Calculated properties

Formula & Symmetry & Case & Functional & Result & experiment \\
\hline
RhAu₃ & Pm3̄m, No. 221 & - & LDA (VWN) & average DOS within approximately ±0.4 eV of the Fermi level 1.048 states/eV per atom & - \\
WPt & P1̄, No. 2 & - & r²SCAN & average DOS within approximately ±0.4 eV of the Fermi level 0.533 states/eV per atom; intraband plasma frequency ω_p (isotropic average) 5.897 eV; bulk resistivity × MFP, directional mean 9.286 10⁻¹⁶ Ω m² & - \\
IrCo₂Al₂Ga & I4/mmm, No. 139 & - & HSE03 & average DOS within approximately ±0.4 eV of the Fermi level 0.325 states/eV per atom; spin polarization near the Fermi level -21.42 %; highest spin magnetic moment among all atomic sites 1.073 Bohr magnetons & - \\
rock-salt LaP & Fm-3m & - & MS2 & average DOS within approximately ±0.4 eV of the Fermi level 0.133 states/eV per atom & - \\
pyrochlore Lu₂V₂O₇ & - & at 9 GPa & PBEsol & average DOS within approximately ±0.4 eV of the Fermi level 0.471 states/eV per atom; spin polarization near the Fermi level 97.25 %; highest spin magnetic moment among all atomic sites 0.848 Bohr magnetons & Lu2V2O7 (Fd-3m) at ambient pressure: ordered moment = 0.97 μB (powder, for V, 5 K, SQUID saturation moment per V) \\
MgInGa4S8 & F-43m & -2% uniaxial strain along [111] & MVS & average DOS within approximately ±0.4 eV of the Fermi level 0.172 states/eV per atom & - \\
CoIrPt₄ & C2/m, No. 12 & - & PBEsol+SOC & average DOS within approximately ±0.4 eV of the Fermi level 1.282 states/eV per atom; highest spin magnetic moment among all atomic sites 1.917 Bohr magnetons; maximum magnitude of the site-projected orbital moment 0.031 Bohr magnetons & - \\
ordered Sc₃Al₀.₅Ga₀.₅Si₂ & C2/m, No. 12 & - & vdW-DF2 & average DOS within approximately ±0.4 eV of the Fermi level 0.612 states/eV per atom & - \\